Computed values

Calculations on LuO6TaTi [Cc] with DFT (PBE) yield a total magnetic moment per atom of 0.00 μB per atom.

With DFT (PBE), we obtain for N2NbNd [Fd-3m] (remark: 4f levels left out) a theoretical energy gap of 0.00 eV.

With DFT (r2SCAN), we obtain for Y2CBr [P63/mmc] a V/N of 20.8 Å3/atom.

With DFT (r2SCAN), we obtain for B4MoU [Cmmm] a density ρ of 9.89 g/cm³ and a DOS at E_F of 0.44 per eV per atom.

With DFT (r2SCAN), we obtain for Cl5FV2 [Fdd2] a total magnetic moment per atom of 0.00 μB per atom.

With DFT (PBE), we obtain for Na3NpO4 [Fmmm] a total magnetic moment per atom of 0.25 μB per atom.

With r²SCAN+rVV10, we obtain for BiCuS2 [R-3m] a total magnetic moment per atom of 0.00 μB per atom.

With r²SCAN+rVV10, we obtain for As2K2PtSe6 [P-3] a total magnetic moment per atom of 0.00 μB per atom.

With hybrid DFT (HSE06), we obtain for Pb2Sb2Te5 [P-3m1] a theoretical energy gap of 0.00 eV.

Calculations on O7STi2 [F222] with hybrid DFT (HSE06) yield a theoretical energy gap of 5.14 eV.

With DFT (r2SCAN), we obtain for H2O10U3 [P-1] a V/N of 14.4 Å3/atom. Measurements on H2O10U3 (P-1) find a volume of 14.16 Å³/atom (diffraction).

With DFT (r2SCAN), we obtain for CuMn2Ni [Fm-3m] a V/N of 12.8 Å3/atom.